Simulation summary

ordered In₀.₁₂₅Ga₀.₈₇₅Se₀.₇₅S₀.₂₅ (space group P3m1), at 1.5 GPa
functional: DFT-LDA
calculated band-gap energy: 0.66 eV

NaLiSnF₆ (space group P312)
functional: GW (G0W0@r²SCAN)
calculated band-gap energy: 9.97 eV

AgScO₂ (space group P6₃/mmc)
functional: GW (G0W0@LDA)
calculated band-gap energy: 3.59 eV
experimental value: AgScO2 (R-3m): optical gap 3.8 eV (powder, diffuse reflectance)

FeGa2Si (space group P63/mmc), -1.2% biaxial strain in the (0001) plane
functional: vdW-DF3-opt1
calculated band-gap energy: 0.00 eV

ordered SrAuAs₀.₇₅P₀.₂₅ (space group Imm2), -0.5% biaxial strain in the (001) plane
functional: PBE0
calculated band-gap energy: 1.28 eV

RbGeSbBr₆ (space group P312), +2% uniaxial strain along [0001]
functional: DD-PBE0
calculated band-gap energy: 4.23 eV

TaNiAs (space group P-62m)
functional: DFT-LDA
calculated band-gap energy: 0.00 eV

Cu₂AuIn (space group P4/mmm)
functional: HSE06 hybrid DFT
calculated band-gap energy: 0.00 eV

Ca₂FeCo₃Si₄ (space group C222)
functional: HSE06 hybrid DFT
calculated band-gap energy: 0.00 eV

VW₂ (space group I4/mmm), +4.5% shear strain between [001] and [110]
functional: r²SCAN+SOC
calculated band-gap energy: 0.00 eV

CaMg₅Ge₂O₂ (space group Imm2)
functional: r2SCAN meta-GGA
calculated band-gap energy: 0.00 eV

Sr4SnS5 (space group R-3m)
functional: HSE06 hybrid DFT
calculated band-gap energy: 2.44 eV

Pb₂CdSnS₄ (space group R3̄m), on the lattice of Pb2CdSnSe4
functional: DFT (PBEsol)
calculated band-gap energy: 0.46 eV

NaInSeTe (space group I2₁2₁2₁)
functional: r2SCAN meta-GGA
calculated band-gap energy: 1.86 eV

LaPtBi2 (space group P4/nmm)
functional: HSE06 hybrid DFT
calculated band-gap energy: 0.00 eV

ordered Mg₀.₂Hg₀.₆Zn₀.₂Te (space group R3m), +2.4% uniaxial strain along [11-20], other dimensions held
functional: HISS
calculated band-gap energy: 0.75 eV